Crystal	Space group	Case	Theory	Result	observed
Li<sub>8</sub>WSe<sub>3</sub>O<sub>16</sub>	P2	-	PET-OMat-S (machine-learned potential)	wavenumber of the lowest-lying optical phonon at the Brillouin zone centre (negative if imaginary) 80.15 1/cm	-
IrSnSe<sub>4</sub>	P2/m	-	r2SCAN+D3(BJ)	mean first-shell distance at the Se site 2.586 angstrom	-
Pb3Sn2Se2Te3	C2/m	-	PBEsol	lattice parameter along the a axis 14.65 angstrom; cell length b 4.417 angstrom; length of lattice vector c 10.79 angstrom; ρ<sub>calc</sub> 7.647 g cm⁻³; mean nearest-neighbour (NN) spacing 3.051 angstrom; β (conventional cell) 119.4 degrees	-
CaTiS<sub>3</sub>	Pm-3m	-	PBEsol	bulk modulus 83 GPa	-
β-WB	Cmcm	+1.2% biaxial strain in the (001) plane	HSE06	calculated energy band gap 0.00 eV	unstrained WB (Cmcm): band gap 0 eV (a metal, no gap)
Pb2MoWO8	I-4	on the lattice of Ba2MoWO8	B1WC	calculated energy band gap 4.59 eV	-
CoNi<sub>3</sub>Al<sub>2</sub>	Pmmm	up-up-down spin configuration	MS0	magnetization M 0.15 μ_B/atom	-
Hg<sub>2</sub>Zn<sub>5</sub>Se<sub>7</sub>	I-4m2	-	MACE-MPA-0+D3(BJ) (machine-learned potential)	cell volume per atom 24.6 Å³ per atom	-